ScIn2Ga2N5 (Imm2)
functional: HSE
average volume per atom: 13.5 Å³ per atom

PbSbO2Cl (Cmcm)
functional: BEEF-vdW
average volume per atom: 20.0 Å³ per atom
expt.: volume = 18.69 Å³/atom (diffraction)

HfInZnZr (I4/mmm, #139), at p = 15 GPa
functional: DFT-LDA
average volume per atom: 16.8 Å³ per atom

GaScTa (P4/nmm, #129)
functional: SevenNet-l3i5 (machine-learned potential)
average volume per atom: 19.6 Å³ per atom

HgNi (Pm-3m, #221)
functional: HISS
average volume per atom: 14.9 Å³ per atom
expt.: HgNi (P4/mmm): volume = 13.98 Å³/atom (diffraction)

CsNbRb2Se3Te (Cm, #8), +3% strain applied along the [010] axis
functional: HSE
average volume per atom: 41.1 Å³ per atom

ordered CaS0.25Se0.75 (P4/mmm, #123)
functional: r²SCAN
average volume per atom: 25.4 Å³ per atom

Rb2BiSbO4 (C2), +1.5% uniaxial strain along [100]
functional: CHGNet 0.3.0+D3(BJ) (machine-learned potential)
average volume per atom: 20.6 Å³ per atom

C3NbTaV (Imm2, #44)
functional: GGA-PBEsol
average volume per atom: 10.3 Å³ per atom

CeO4Sn (P4/mmm, #123), biaxially strained by -1.5% in the (001) plane
functional: SevenNet-l3i5 (machine-learned potential)
average volume per atom: 12.4 Å³ per atom

As4CaMg5 (P-3m1, #164)
functional: HSE
average volume per atom: 22.3 Å³ per atom

AlP2Tl (I-42d, #122)
functional: r2SCAN+SOC
average volume per atom: 23.5 Å³ per atom

AgGaTe2 (I-42d)
functional: HSE
average volume per atom: 30.9 Å³ per atom
expt.: volume = 29.51 Å³/atom (diffraction)

Hg2PbTe4Zn (Pmm2, #25)
functional: GGA-PBEsol
average volume per atom: 35.2 Å³ per atom

ordered Sc0.5In0.25Ga0.25N (P2/m, #10)
functional: r²SCAN
average volume per atom: 11.3 Å³ per atom

Al2InNP2 (I-4m2, #119), -3% strain applied along the [001] axis
functional: WC
average volume per atom: 17.5 Å³ per atom